Computed values

Tc9Al8Ge10 [Cm] | r2SCAN | bulk modulus: 187 GPa
(C6H8ON5)(NO3) [P-1] | r2SCAN+rVV10 | bulk modulus: 23 GPa
L10 VPt | r2SCAN | bulk modulus: 222 GPa
RbKPbSnBr2Cl4 [P-1] | r2SCAN+rVV10 | bulk modulus: 19 GPa
LaHg2Ga3 [Cmcm] | r2SCAN | bulk modulus: 64 GPa
Co2SiN3 [Cmc21] | r2SCAN | bulk modulus: 195 GPa
LiNbSeS [P63mc] | r2SCAN+rVV10 | bulk modulus: 79 GPa
Tl3In3Al2S8 [Cc] | r2SCAN+rVV10 | bulk modulus: 28 GPa
RbReF6 [R-3] | r2SCAN | bulk modulus: 18 GPa
Ca5V3O13 [P-1] | r2SCAN+U | bulk modulus: 78 GPa
HfZr3Sn4O12 [Pc] | r2SCAN | bulk modulus: 41 GPa
La3AcSi4O13 [P-1] | r2SCAN | bulk modulus: 83 GPa
NaSr4SnSe2S2 [Pmmn] | r2SCAN | bulk modulus: 39 GPa
Ti6NiPd [P4mm] | r2SCAN | bulk modulus: 131 GPa
BaLaGa3O7 [Cmm2] | r2SCAN | bulk modulus: 105 GPa
Sr23CdSi8O40 [P4] | r2SCAN | bulk modulus: 56 GPa
BaCe4O6 [Cmcm] | PBEsol | bulk modulus: 122 GPa
ZrNi4Cu [F-43m] | r2SCAN | bulk modulus: 195 GPa
K4LiIrSn9 [I4mm] | PBEsol | bulk modulus: 13 GPa
Hf3TiPoTe [P4mm] | r2SCAN+D4 | bulk modulus: 47 GPa
CuInGeS4 [I-4] | r2SCAN+rVV10 | bulk modulus: 50 GPa
ZrS2 [Fd-3m] | r2SCAN+rVV10 | bulk modulus: 46 GPa [observed: ZrS2 (P-3m1): bulk modulus 32.7 GPa (powder, synchrotron XRD without pressure medium)]
TiAuGa2 [P4/mmm] | r2SCAN | bulk modulus: 131 GPa
Pd2PtS [Cmcm] | r2SCAN | bulk modulus: 143 GPa